Computed values

formula; space group; system; measured; method; V/N [Å³/atom]
SrPbO3 (strontium plumbate); #12; -; SrPbO3 (Pnma): volume = 14.54 Å³/atom (diffraction); SevenNet-l3i5+D3(BJ) (machine-learned potential); 16.7
Ti2InGa; #123; -; -; r2SCAN; 17.2
Zr2SnPtTe8; #156; -; -; rVV10; 30.8
RbK5P2; #156; ε_biax = -1.5% in the (0001) plane; -; PET-OMat-S+D3(BJ) (machine-learned potential); 33.9
Pd2Ni4AgAuSn4; #71; -; -; HSE06; 17.8
Pt3Rh; #221; -; -; HSE06; 14.7
HgCd2S2Se; Imm2; -; -; PBEsol; 26.1
Rb2KPdCl2F4; #87; -; -; HSE06; 23.0